Calculated properties

ZnAl4As4S (space group R3m, no. 160), +2.4% biaxial strain in the (0001) plane
functional: PBEsol
remark: doubtful
static dielectric constant: 12

CGeSi3 (space group R3m, no. 160)
functional: AM05
density of states within about 0.2 eV of the Fermi level: 0.122 states/eV per atom

GaAl4PAs4 (space group Imm2, no. 44), at 3 GPa
functional: PBEsol
static dielectric constant: 12

Hf2ZrN (space group Cmmm, no. 65), +2.4% uniaxial strain along [010], other dimensions held
functional: r2SCAN
mean distance to the nearest neighbour: 2.244 Å
shortest distance from N to its first shell of neighbours: 2.182 Å
longest distance from N to its first shell of neighbours: 2.430 Å

Mo4W5 (space group P-3m1, no. 164), +4.5% shear strain between [1-100] and [0001]
functional: r2SCAN
density of states within about 0.2 eV of the Fermi level: 0.476 states/eV per atom
shear stress: 7.210 GPa

ScPdGa (space group P-6m2)
functional: PET-OMat-S (machine-learned potential)
volume: 18 Å³ per atom

Sr2CdBi2 (space group Cmc21, no. 36)
functional: r²SCAN0
volume: 35 Å³ per atom

TaNi6Ga (space group P-6m2, no. 187)
functional: PBEsol
remark: without LO-TO splitting
highest zone-center phonon: 288 cm⁻¹

MgIn2Hf3Ir6 (space group Immm, no. 71)
functional: r²SCAN+SOC
remark: doubtful: it includes the strain energy of another functional's geometry
formation energy: -0.8 eV per atom

Ta2ZrSi2C5 (space group P3m1), on the lattice of Ta2TiSi2C5
functional: PET-MAD-S 1.6 (machine-learned potential)
lowest optical phonon at the zone centre (negative if imaginary): 51.33 cm⁻¹

Sr2HgO2Cl2 (space group C2/m, no. 12)
functional: LAK
electron effective mass: 0.59 electron masses

monoclinic Ba2BiTaO6
functional: r²SCAN-L
calculated band gap: 2.7 eV
observed: Ba2BiTaO6 (R-3): band gap 3.2 eV (film, 40 nm, optical absorption)

GaIn2B2N5 (space group Cm, no. 8)
functional: PBEsol
formation energy: -0.3 eV per atom

HfTiCoNi (space group Amm2, no. 38)
functional: r2SCAN
density of states within about 0.2 eV of the Fermi level: 0.802 states/eV per atom
mean Fermi velocity: 2.626 10⁵ m/s

AgCu2Al3 (space group P-3m1, no. 164)
functional: PET-MAD-S 1.6 (machine-learned potential)
lowest optical phonon at the zone centre (negative if imaginary): 76.91 cm⁻¹

CsZnInF6 (space group P312, no. 149)
functional: AM05
volume: 20 Å³ per atom